DFT results

## rutile GeO2 (001), film thickness 7.2 Å
rigid-ion Morse (force field) results
surface energy: 2.65 J/m²

## Zn5S3Se2 (C2), (100) surface, 17.3 Å film
DFT-LDA results
ionization potential: 5.70 eV

## ordered Bi2S1.5Se1.5 (Pm)
rVV10 results
volume: 27.8 Å³ per atom

## TiO2-II (010) (Pbcn), film thickness 11.2 Å
SCAN results
ionization potential: 7.45 eV
experiment: TiO2 (anatase, I41/amd): ionisation energy = 7.3 eV (valence band maximum relative to vacuum)

## ZrSnS2Se2 (Pm), isolated sheet, layer count 1
DFT-LDA results
cleavage energy: 0.20 J/m²

## Nb2VN3 (100) (Pmn2_1), film thickness 8.7 Å
DFT (PBEsol) results
work function: 3.75 eV

## GdScO3 (P-3m1)
r2SCAN meta-GGA results
net moment: 1.40 μB per atom

## LaY2LuO6 (Cm)
MACE-MPA-0 (machine-learned potential) results
transverse speed of sound in a polycrystal: 2.525 km/s
elastic Debye temperature: 346.1 K

## TaWS4 (P-6m2)
DFT-LDA results
density of states within about 0.4 eV of the Fermi level: 0.337 states/eV per atom

## HfZrSi2 (Pmn21), (100) surface, 3.8 Å film
DFT (PBE) results
remark: doubtful
density of states within about 0.2 eV of the Fermi level: 0.550 states/eV per atom

## MnGaSn (P4/nmm)
MACE-MPA-0 (machine-learned potential) results
bulk modulus: 57 GPa

## Zr2TaNb2N5 (Imm2)
SCAN results
density of states within about 0.4 eV of the Fermi level: 0.374 states/eV per atom

## V3NbO10 (Amm2)
DFT (PBE) results
energy of formation: -2.29 eV per atom

## MnS2 (P-1), isolated sheet, 2 monolayers
LDA+U results
ionization potential: 5.94 eV

## zinc blende Si0.5Ge0.5 (110), 15.9-Å-thick slab passivated with hydrogen
DFT (PBEsol) results
electron affinity: 3.60 eV

## GaAlO3 (0001) (R-3), film thickness 17.7 Å
HSE06@PBE results
ionization potential: 7.93 eV

## CuInAl (110) (Fmmm), film thickness 8.8 Å
DFT (PBE) results
density of states within about 0.2 eV of the Fermi level: 0.372 states/eV per atom

## Ge2SiN4 (I-42d), neutral N vacancy (V_{N}), supercell size: 28 atoms, reference: pure elements
PBEsol+D3 results
remark: doubtful: it includes the strain energy of another functional's geometry
defect formation energy: 3.46 eV

## ZrSnSe4 (Imma)
PET-MAD-S 1.6 (machine-learned potential) results
energy of formation: -0.96 eV per atom

## Ga6TeSe2S3, isolated sheet
HSE06@PBE results
remark: doubtful
electron affinity: 3.83 eV

## ordered Hf0.5Zr0.5Se1.5Te0.5 (Pm)
DFT-LDA results
volume: 24.9 Å³ per atom

## SrAg2 (110) (Imma), film thickness 8.2 Å
PBE+D3(BJ) results
density of states within about 0.2 eV of the Fermi level: 0.487 states/eV per atom

## 3R-WS2 (R3m), isolated sheet, 2 monolayers
DFT (PBE) results
theoretical band gap: 1.37 eV
experiment: WS2 (R3m): optical gap = 2.12 eV (nanostructure, 1 layer, 12 K, reflection contrast)

## ZrTa2C3 (P-3m1), (10-10) surface, 11.0 Å film
r2SCAN meta-GGA results
density of states within about 0.2 eV of the Fermi level: 0.256 states/eV per atom

## Cd2Hg2SSe3 (Pm)
Stillinger-Weber (force field) results
shear modulus (Hill average): 26.44 GPa
Young's modulus (Hill average): 68.36 GPa
Poisson's ratio (Hill average): 0.293
longitudinal speed of sound in a polycrystal: 3.631 km/s
transverse speed of sound in a polycrystal: 1.966 km/s
elastic Debye temperature: 217.3 K

## ZnHgTe2 (R3m), (11-20) surface, 9.0 Å film
PET-OMAD-S+D3(BJ) (machine-learned potential) results
surface energy: 0.43 J/m²

## ordered CoGe0.5Si0.5 (C2/m)
DFT (PBE) results
density of states within about 0.2 eV of the Fermi level: 0.500 states/eV per atom

## ordered W0.25Mo0.75S0.25Te1.75 (P3m1), neutral Mo vacancy (V_{Mo}) (site 3 of 3), supercell size: 36 atoms, reference: pure elements
DFT (PBE) results
remark: doubtful: it includes the strain energy of another functional's geometry
defect formation energy: 3.04 eV

## MoSi4C5 (R3m)
GFN1-xTB (tight binding) results
density of states within about 0.4 eV of the Fermi level: 0.194 states/eV per atom

## TiPdGe (P-62m)
PET-MAD-S 1.6 (machine-learned potential) results
volume: 15.5 Å³ per atom
experiment: volume = 15.52 Å³/atom (293 K, diffraction)

## CoAuAs2S2 (P2_1)
MACE-MPA-0 (machine-learned potential) results
volume: 17.0 Å³ per atom

## CuPt-ordered In0.5Ga0.5Sb (11-20) (R3m), film thickness 11.4 Å
DFT (PBE) results
surface energy: 0.37 J/m²